{"formula": "C3 Ge2 Pb5", "sg": "R3m", "case": "under 2.5 GPa", "xc": "DFT (PBEsol)", "average volume per atom [Å³ per atom]": 21.8}
{"formula": "Ag1 Al1", "sg": "Fd3̄m", "xc": "DFT (PBEsol)", "D_calc [g/cm3]": 6.711, "mean nearest-neighbour distance [Å]": 2.788, "a [Å]": 6.439, "mean distance d_avg of the 8 nearest atoms from the Ag site [Å]": 2.788}
{"formula": "AlF3", "sg": "Pm-3m", "case": "+1% biaxial strain in the (001) plane", "xc": "PET-MAD-S 1.6 (machine-learned potential)", "average volume per atom [Å³ per atom]": 11.9, "observed": "unstrained AlF3 (R-3c): volume = 10.90 Å³/atom (diffraction)"}
{"formula": "ordered MgS₀.₈₇₅Se₀.₁₂₅", "sg": "P3m1", "case": "ε_[11̄00] = +1%, uniaxial", "xc": "HSE06@PBE", "calculated E_gap [eV]": 3.49}
{"formula": "ordered BaZr₀.₅Ti₀.₅O₃", "sg": "P4mm", "case": "biaxial ε∥ = +3%, (001) plane", "xc": "DFT (PBEsol)", "remark": "doubtful", "optical birefringence (extraordinary minus ordinary)": -0.065}
{"formula": "Cd1 S2 Sn1", "case": "ultrathin sheet", "xc": "DFT (r2SCAN)", "calculated minimum vertical band gap [eV]": 2.410}
{"formula": "DyFe8CuAl2", "sg": "I41/amd", "xc": "DFT (PBE)", "average volume per atom [Å³ per atom]": 13.5}
{"formula": "N1 Ru1 W1", "sg": "P4/nmm", "case": "ε_[100] = +2.4%, uniaxial", "xc": "r2SCAN+SOC", "remark": "doubtful", "ΔE vs. the undeformed cell [meV per atom]": 9.770}
{"formula": "Au3 Ir1 Pd2", "sg": "C2/m", "xc": "BLYP", "calculated E_gap [eV]": 0.00}
{"formula": "Ga2 In1 N3", "sg": "P3̄m1", "case": "ε_[112̄0] = +1%, uniaxial", "xc": "GFN1-xTB (tight binding)", "ΔE vs. the undeformed cell [meV per atom]": 0.586, "tension-positive uniaxial stress [GPa]": 1.574}
{"formula": "Hf3AlN", "sg": "Cmcm", "case": "+0.75% biaxial strain in the (001) plane", "xc": "PET-OMat-S (machine-learned potential)", "ΔE vs. the undeformed cell [meV per atom]": 1.773, "mean in-plane normal stress in the tension-positive convention [GPa]": 2.134}
{"formula": "Co3 Ga3 Mn1 Pb1", "sg": "R3", "xc": "DFT (PBEsol)", "D_calc [g/cm3]": 9.707, "mean nearest-neighbour distance [Å]": 2.435, "a [Å]": 6.757, "c [Å]": 8.413, "mean distance d_avg of the 8 nearest atoms from the Ga site [Å]": 2.601}